Benchmark for Rb3NiO2 (P41212)

Lattice constant c. Calculations give 14.5 Å with r²SCAN. Experiment gives 14.742 Å (303 K, powder X-ray diffraction).

Lattice constant a. Calculations give 6.279 Å with r²SCAN. Measurements give 6.264 Å (303 K, powder X-ray diffraction).